Calculations on the ordered Mg0.4Cd0.4Hg0.2Te (100) surface [Imm2] (6.9 Å slab) with DFT-PBEsol yield a calculated band gap of 1.71 eV.

Calculations on Sc7BCl12 [R-3] with DFT-r2SCAN yield a lattice constant a of 13.06 Å and a lattice constant c of 8.901 Å. As measured, Sc7BCl12 (R-3) has a = 13.014, c = 8.899 Å (diffraction).

Calculations on the CaCoNiGe2 (100) surface [I-4m2] (5.9 Å slab) with DFT-PBEsol yield a work function of 3.99 eV.

Calculations on the AgPSe (100) surface [Pnma] (18.4 Å slab) with HISS+SOC (remark: doubtful) yield an electron affinity of 4.53 eV.

Calculations on the Hg (0001) surface [P6_3/mmc] (13.3 Å slab) with MACE-MPA-0 (machine-learned potential) yield a surface energy of 0.07 J/m2.

With SevenNet-l3i5 (machine-learned potential), we obtain for AuCu3-type TmPt3 an energy of formation of -1.08 eV/atom. Measurements on it find a formation enthalpy of -364.4 kJ/mol, or -0.9442 eV/atom (powder, direct synthesis calorimetry).

With DFT-r2SCAN, we obtain for Te substituting for Sb in Ca4Sb2S [I-42d] (1 in 8) a net spin moment of the cell of 1 μB and a largest spin moment on one atom of 0.075 μB.

With r²SCAN+SOC, we obtain for a neutral Mg vacancy in MgAu5Ag2 [C2/m] (32-atom cell) a density of states within about 0.4 eV of the Fermi level of 0.291 states/eV per atom.

With DFT-PBEsol, we obtain for a neutral Ni vacancy (site 2 of 4) in PtNi4CuAl6 [P4mm] (24-atom cell, from the pure elements) a defect formation energy of 1.48 eV.

Calculations on the HoRh2B2C (100) surface [I4/mmm] (3.7 Å slab) with PBEsol+SOC (remark: not the ground state) yield a largest spin moment on one atom of 3.462 μB and a largest orbital moment on one atom, in size of 3.821 μB.

Calculations on a 2D sheet of NbMo2S2Se4 [Cm] (2-layer) with HSE12s yield a calculated band gap of 0.00 eV.

Calculations on the (10-10) surface of CoCuSn6 [R-3] (8.8 Å film) with DFT-r2SCAN yield a surface energy of 0.53 J/m2.

Calculations on the NbPt8 (001) surface [I4/mmm] (5.9 Å slab) with DFT-r2SCAN yield a density of states within about 0.2 eV of the Fermi level of 0.897 states/eV per atom.

With r²SCAN+rVV10, we obtain for a gold atom occupying a copper lattice site in SrNiCuSi [P-6m2] (sublattice concentration 1/8) a substitution energy of -0.18 eV.

Calculations on a neutral Rb vacancy in RbMnAs [P4/nmm] (24-atom cell, from the pure elements) with SevenNet-l3i5 (machine-learned potential) yield a defect formation energy of 0.82 eV.

Calculations on the (101) surface of HfAgGe2 [P4/nmm] (10.7 Å film) with HISS yield a work function of 5.02 eV.